First-principles data

DFT-r2SCAN gives RuMgO4 (I41md) (remark: the magnetic order is undecided) a maximum local moment m_max of 0.90 μB, a spontaneous magnetization of 0.36 T, a spin polarization ratio at the Fermi energy (absolute value) of 100 % and an energetic preference for ferromagnetism over the lowest-lying alternative ordering of 0.3 meV per magnetic atom.
DFT-HSE06 gives AlMgKF6 (P4mm) a computed band gap of 8.32 eV.
DFT-r2SCAN gives EuZrNbB6 (P6mm) an elastic shear modulus of 201.8 GPa and a Young's modulus of 458 GPa.
r²SCAN+U predicts that Mo2FeO4 (I41/amd) has a formation energy ΔE_cp relative to the most competing phases of -12 meV atom⁻¹.
r²SCAN+D4 predicts that ordered AuTe0.5Se0.5 (Cm) has an atomic volume of 25.4 Å^3/atom.
DFT-r2SCAN predicts that Ti3Pt3ZnSb2 (Imm2) has a formation energy per atom of -0.86 eV per atom.
DFT-PBE predicts that ZrMg8Ce (P-6m2) has a net spin moment of 0.00 μ_B/atom.
an optimally tuned hybrid with spin-orbit coupling gives MgIn2Se4 (P-42m) a computed band gap of 2.44 eV.
DFT-r2SCAN predicts that ZnY2Sb4 (I-4m2) has an atomic volume of 26.6 Å^3/atom.
DFT-r2SCAN predicts that Cu3Mn2Cl10 (C2/m) has a maximum local moment m_max of 4.31 μB and a spontaneous magnetization of 0.25 T.
DFT-HSE06 gives KCsSe (Pnma) a computed band gap of 3.19 eV.
DFT-PBEsol gives LiBC3 (Cmmm) a net spin moment of 0.00 μ_B/atom.
DFT-r2SCAN gives In4Sr (C2/m) a calculated density of 6.23 g/cm^3, a formation energy ΔE_cp relative to the most competing phases of -14 meV atom⁻¹, an atomization energy per atom of 2.69 eV per atom and a DOS at E_F of 0.18 per eV per atom.
DFT-r2SCAN predicts that wurtzite-derived orthorhombic SnZnN2 (Pna21) has an atomic volume of 13.5 Å^3/atom.
DFT-r2SCAN predicts that AlSrLiF6 (P6322) has a net spin moment of 0.00 μ_B/atom.
DFT-HSE06 predicts that CuCsC2 (P42/mmc) has a computed E_g^dir of 2.82 eV.
an optimally tuned hybrid (PBE-based) predicts that NaBa2VO6 (I4/mcm) has a tuned short-range exact-exchange admixture of 37.0 % and a Wannier function spread (tuning orbital) of 2.59 Å².
DFT-r2SCAN gives LaPtSi2 (Cmcm) an atomic volume of 19.7 Å^3/atom.
DFT-r2SCAN predicts that Mn2CdKO8 (R-3) has a maximum local moment m_max of 0.43 μB, a spontaneous magnetization of 0.07 T, a spin polarization ratio at the Fermi energy (absolute value) of 100 % and an energetic preference for ferromagnetism over the lowest-lying alternative ordering of 8 meV per magnetic atom.
DFT-r2SCAN predicts that Cu3N4H12Br4 (I4/m) has a calculated density of 3.26 g/cm^3, a formation energy ΔE_cp relative to the most competing phases of 37 meV atom⁻¹ and an atomization energy per atom of 3.24 eV per atom. Measurements on Cu3N4H12Br4 (I4/mmm) find a density of 3.12 g/cm³ (single crystal, X-ray density, X-ray diffraction).
DFT-r2SCAN predicts that LaTh2FeSb6 (C222) has an atomic volume of 28.5 Å^3/atom.
DFT-r2SCAN predicts that LaUN2 (R-3m) has a maximum local moment m_max of 1.25 μB, a spontaneous magnetization of 0.00 T, a spin polarization ratio at the Fermi energy (absolute value) of 0.0 % and an energetic preference for ferromagnetism over the lowest-lying alternative ordering of -19 meV per magnetic atom.
DFT-r2SCAN gives ScDyGe (I4/mmm) (remark: 4f levels left out) a computed band gap of 0.00 eV.
r²SCAN+rVV10 gives HgTl6O4 (P-3m1) an atomic volume of 22.4 Å^3/atom.
DFT-PBE predicts that SrCrF4 (I4/mcm) has a calculated density of 3.91 g/cm^3, a formation energy ΔE_cp relative to the most competing phases of 52 meV atom⁻¹ and an atomization energy per atom of 4.83 eV per atom. Experimentally, SrCrF4 (I-4c2) has a density of 4.11 g/cm³ (direct density measurement).
r²SCAN+U gives tetragonal WNiSr2O6 a calculated density of 6.94 g/cm^3. Experiment gives WNiSr2O6 (tetragonal double perovskite, I4/m) a density of 6.97 g/cm³ (powder, nanostructure, 292 K, X-ray density, nanocrystalline, 49 nm crystallites, XRD Rietveld refinement).
DFT-r2SCAN gives AlReW4C6 (R-3m) (no spin) an atomic volume of 10.1 Å^3/atom.
r²SCAN+rVV10 gives HgO (I4/mmm) an atomic volume of 14.1 Å^3/atom. As measured, HgO (Imm2) has a volume of 16.13 Å³/atom (diffraction).
DFT-PBE gives Gd6C3Cl5 (C2/m) an atomic volume of 22.5 Å^3/atom. Experimentally, Gd6C3Cl5 (C2/m) has a volume of 22.19 Å³/atom (diffraction).
r²SCAN+rVV10 predicts that WTeBr4 (I4) has a calculated density of 5.32 g/cm^3 and an atomization energy per atom of 3.19 eV per atom.
r²SCAN+rVV10 predicts that TiEu2O4 (I4/mmm) has a calculated density of 7.51 g/cm^3, a formation energy ΔE_cp relative to the most competing phases of -7 meV atom⁻¹, an atomization energy per atom of 6.46 eV per atom and a DOS at E_F of 0.37 per eV per atom.
r²SCAN+U+rVV10 predicts that Fe2O3 (C2/m) has a maximum local moment m_max of 3.90 μB, a spontaneous magnetization of 0.00 T and an energetic preference for ferromagnetism over the lowest-lying alternative ordering of -261 meV per magnetic atom. In experiments on Fe2O3 (hematite, R-3c), the ordered moment is 4.9 μB (for Fe, bulk). In experiments on Fe2O3 (γ, spinel, Fd-3m), the saturation magnetisation is 0.52 T (293 K).